GaInAs2 [#115], fixed InGaP2 cell
functional: r2SCAN+D3(BJ)
computed band gap: 1.02 eV
experiment: unstrained Ga0.5In0.5As (alloy, F-43m): band gap = 0.81 eV

Nb3TaP4 [#9], Cc configuration, 38% heteroatomic pairs
functional: DFT-PBE
volume: 16.0 Å³ per atom

InBP2 [#160], biaxial ε_∥ = +1.5%, (10-10) plane
functional: DFT-PBE
density of states within about 0.2 eV of the Fermi level: 0.067 states/eV per atom
energy relative to the unstrained cell: 4.598 meV/atom
mean in-plane stress, positive in tension: 2.671 GPa

gamma-Li3AsO4 [#62], +1.5% (001) biaxial strain, out-of-plane dimension fixed
functional: DFT-PBE
mean distance to the nearest neighbour: 1.825 Å
shortest distance from As to its first shell of neighbours: 1.724 Å
longest distance from As to its first shell of neighbours: 1.733 Å

MoCoSi [Amm2], +1% uniaxial strain along [001]
functional: DFT-PBEsol
volume: 12.0 Å³ per atom

ZnMn3F8 [#111]
functional: DFT-PBEsol
volume: 11.5 Å³ per atom

Zr3VB4 [Pm]
functional: PET-OMat-S (machine-learned potential)
shear modulus (Hill average): 141.3 GPa
Young's modulus (Hill average): 335.7 GPa
Poisson's ratio (Hill average): 0.188
longitudinal speed of sound in a polycrystal: 7.755 km/s
transverse speed of sound in a polycrystal: 4.807 km/s
elastic Debye temperature: 680.1 K

ScInGa2O6 [R3], -0.75% biaxial strain in the (0001) plane
functional: DFT-PBEsol
remark: doubtful
hole mass (harmonic mean over directions): 2.750 m_e

MoVN2 [P4/mmm], at 2.5 GPa
functional: PET-OMat-S (machine-learned potential)
volume: 9.4 Å³ per atom

Cd2PI [#160], biaxial ε_∥ = -0.5%, (0001) plane
functional: PET-OMat-S+D3(BJ) (machine-learned potential)
lowest optical phonon at the zone centre (negative if imaginary): 35.99 cm⁻¹

body-centered cubic Ta
functional: DFT-r2SCAN
volume: 18.1 Å³ per atom
experiment: volume = 18.01 Å³/atom (diffraction)

CuNa2P [#63]
functional: DFT-PBEsol
longest distance from Na to its first shell of neighbours: 3.258 Å